{"compound": "rhombohedral ordered Sn₀.₂₅Si₀.₂₅Ge₀.₅", "space_group": "No. 160", "method": "SevenNet-0 (machine-learned potential)", "volume [Å³/atom]": 26}
{"compound": "tetragonal TiNi₄As₂", "space_group": "No. 136", "system": "uniaxial strain ∥ [110]: +3%", "method": "MACE-MPA-0 (machine-learned potential)", "volume [Å³/atom]": 13}
{"compound": "orthorhombic SnHfSi₂O₈", "space_group": "No. 44", "system": "+0.8% equibiaxial strain in (001)", "method": "DFT-PBEsol", "volume [Å³/atom]": 10}
{"compound": "orthorhombic ordered Ga₀.₇₅Al₀.₂₅P", "space_group": "No. 38", "system": "-1.5% equibiaxial strain in (001)", "method": "PET-OMat-S (machine-learned potential)", "volume [Å³/atom]": 21}
{"compound": "hexagonal ordered Hg₀.₅Zn₀.₅Te", "space_group": "No. 186", "method": "PET-OMat-S (machine-learned potential)", "volume [Å³/atom]": 33}
{"compound": "rhombohedral Zn₂PI", "space_group": "No. 160", "system": "P = 1.5 GPa", "method": "DFT-PBEsol", "volume [Å³/atom]": 24}
{"compound": "Ta5Al2C3", "space_group": "R-3m", "system": "-1% biaxial strain in the (0001) plane", "method": "DFT-PBE", "volume [Å³/atom]": 14}
{"compound": "tetragonal ThSbSe", "space_group": "No. 129", "method": "DFT-r2SCAN", "volume [Å³/atom]": 27}
{"compound": "tetragonal CrFe₄B₂Si", "space_group": "No. 140", "system": "P = 2.5 GPa", "method": "DFT-PBEsol", "volume [Å³/atom]": 9}
{"compound": "orthorhombic ordered Zr₀.₅Hf₀.₅Si", "space_group": "No. 59", "method": "DFT-PBE", "volume [Å³/atom]": 18}
{"compound": "hexagonal ordered In₀.₅Ga₀.₅S", "space_group": "No. 186", "method": "PET-MAD-S 1.6+D3(BJ) (machine-learned potential)", "volume [Å³/atom]": 24}
{"compound": "orthorhombic Fe₃Ni₄Hg", "space_group": "No. 47", "method": "DFT-PBE", "volume [Å³/atom]": 12}
{"compound": "Ba4Mn3F14", "space_group": "P-62m", "method": "PBE+U", "volume [Å³/atom]": 16}
{"compound": "rhombohedral MgCdZn₄O₆", "space_group": "No. 146", "method": "CHGNet 0.3.0 (machine-learned potential)", "volume [Å³/atom]": 13}
{"compound": "trigonal Ga₂BSbAs₂", "space_group": "No. 156", "method": "PET-OMAD-S (machine-learned potential)", "volume [Å³/atom]": 21}
{"compound": "cubic NiTi₂", "space_group": "No. 225", "expt.": "NiTi2 (Fd-3m): volume = 15.11 Å³/atom (diffraction)", "method": "DFT-PBEsol", "volume [Å³/atom]": 16}
{"compound": "trigonal CdZn₂S₃", "space_group": "No. 156", "method": "CHGNet 0.3.0 (machine-learned potential)", "volume [Å³/atom]": 22}
{"compound": "tetragonal HgClI", "space_group": "No. 115", "method": "PBE+D3(BJ)", "volume [Å³/atom]": 34}
{"compound": "rhombohedral ScInO₃", "space_group": "No. 155", "system": "+2% equibiaxial strain in (0001)", "method": "DFT-r2SCAN", "volume [Å³/atom]": 13}
{"compound": "hexagonal NbReS₂Se₂", "space_group": "No. 187", "system": "uniaxial strain ∥ [11̄00]: -2%", "method": "r2SCAN+D3(BJ)", "volume [Å³/atom]": 20}
{"compound": "tetragonal KLaTi₂Se₆", "space_group": "No. 123", "method": "DFT-r2SCAN", "volume [Å³/atom]": 25}
{"compound": "triclinic CuMnO₂", "space_group": "No. 2", "system": "P = 10 GPa", "expt.": "CuMnO2 (C2/m) at ambient pressure: volume = 11.38 Å³/atom (diffraction)", "method": "PET-OMat-S (machine-learned potential)", "remark": "doubtful", "volume [Å³/atom]": 11}
{"compound": "cubic Na₂YAuF₆", "space_group": "No. 225", "method": "DFT-PBE", "volume [Å³/atom]": 20}
{"compound": "hexagonal iron monoselenide", "expt.": "volume = 17.02 Å³/atom (diffraction)", "method": "PET-OMat-S (machine-learned potential)", "volume [Å³/atom]": 17}
{"compound": "triclinic Ta₂NbWSe₈", "space_group": "No. 2", "method": "PET-MAD-S 1.6 (machine-learned potential)", "volume [Å³/atom]": 22}
{"compound": "zinc-blende carborundum", "system": "+1% equibiaxial strain in (001)", "expt.": "unstrained SiC (F-43m): volume = 10.35 Å³/atom (diffraction)", "method": "PBE+D3(BJ)", "volume [Å³/atom]": 10}
{"compound": "tetragonal ordered SnS₀.₅Te₀.₅", "space_group": "No. 123", "method": "WC", "volume [Å³/atom]": 28}
{"compound": "rhombohedral Bi₂Te₃ (dibismuth tritelluride)", "space_group": "No. 166", "expt.": "volume = 33.95 Å³/atom (diffraction)", "method": "PET-OMAD-S+D3(BJ) (machine-learned potential)", "volume [Å³/atom]": 32}
{"compound": "Li2TaNbO6", "space_group": "Fm-3m", "system": "at 2.5 GPa", "method": "DFT-r2SCAN", "volume [Å³/atom]": 12}
{"compound": "CuBiOTe", "space_group": "P4/nmm", "method": "PET-OMat-S (machine-learned potential)", "volume [Å³/atom]": 20}
{"compound": "monoclinic Ta₃VO₁₀", "space_group": "No. 6", "system": "P = 2.5 GPa", "method": "PET-OMAD-S (machine-learned potential)", "volume [Å³/atom]": 13}
{"compound": "trigonal Ti₃Nb₃Al₂C₄", "space_group": "No. 156", "method": "PET-OMAD-S (machine-learned potential)", "volume [Å³/atom]": 13}